First-principles data

Q: What does r2SCAN+rVV10 give for rhombohedral ytterbium(III) bromide (R-3)?
A: The average volume per atom is 32.6 A^3/atom.

Task: estimate the HSE06 with spin-orbit coupling result for K3Au3P2 (R-3m).
Answer: offset of the lowest direct bandgap above the fundamental bandgap (HSE06 hybrid functional with spin–orbit interaction) 0.00 eV and SOC-induced band gap narrowing (HSE06) 0.24 eV

Task: estimate the r2SCAN+U result for monoclinic MnB<sub>2</sub>O<sub>4</sub> (C2/c).
Answer: computed E<sub>g</sub>^dir 4.74 eV

Q: What does DFT (r2SCAN) give for tetragonal iron(II) molybdate (I4<sub>1</sub>/a)?
A: The magnetic moment is 0.00 μB/atom.

Q: What does DFT (r2SCAN) give for trigonal PtAs<sub>2</sub>O<sub>6</sub> (P-31m)?
A: The highest magnetic moment on any atom is 1.26 μB, the μ_0M_s is 0.00 T and the energetic preference for ferromagnetism over the lowest-lying alternative ordering is -62 meV per magnetic atom.

Task: estimate the r2SCAN+rVV10 result for CsCuWSe4 (P4/n).
Answer: average volume per atom 28.8 A^3/atom

Task: estimate the hybrid DFT (HSE06) result for orthorhombic LiScTiO<sub>4</sub> (Pmc2<sub>1</sub>).
Answer: computed E<sub>g</sub>^dir 4.36 eV

Q: What does DFT (PBE) give for tetragonal iron monoboride (I4<sub>1</sub>/amd)?
A: The average volume per atom is 8.0 A^3/atom.
When FeB (Pnma) is measured, the volume is 8.23 Å³/atom (300 K, diffraction).

Task: estimate the DFT (r2SCAN) result for NaAg4GaO4 (C2221).
Answer: computed E<sub>g</sub>^dir 0.81 eV

Q: What does DFT (r2SCAN) give for cubic Ti<sub>2</sub>TcCu (Fm-3m)?
A: The bulk modulus B<sub>0</sub> is 182 GPa.

Task: estimate the hybrid DFT (HSE06) result for rhombohedral ZnPdF<sub>6</sub> (R-3).
Answer: computed energy band gap 3.87 eV

Task: estimate the DFT (r2SCAN) result for Eu2O2(CO3) (Cmcm).
Answer: highest magnetic moment on any atom 5.97 μB, μ_0M_s 1.36 T and energetic preference for ferromagnetism over the lowest-lying alternative ordering 0.0 meV per magnetic atom

Q: What does DFT (r2SCAN) give for hexagonal NaBeN (P6<sub>3</sub>/mmc)?
A: The computed energy band gap is 1.62 eV.

Q: What does r2SCAN+U give for tetragonal LiNi<sub>2</sub>FeO<sub>4</sub> (I-4m2)?
A: The highest magnetic moment on any atom is 3.91 μB, the μ_0M_s is 0.00 T and the energetic preference for ferromagnetism over the lowest-lying alternative ordering is -131 meV per magnetic atom.

Task: estimate the r2SCAN+U result for tetragonal Sr<sub>2</sub>FeRuO<sub>6</sub> (P4/mmm).
Answer: highest magnetic moment on any atom 3.86 μB, μ_0M_s 0.00 T, magnitude of the spin polarisation of the Fermi-level density of states 0.0 % and energetic preference for ferromagnetism over the lowest-lying alternative ordering -67 meV per magnetic atom

Task: estimate the r2SCAN+rVV10 result for rhombohedral silver bismuth telluride (R-3m).
Answer: formation energy from the elements -0.18 eV per atom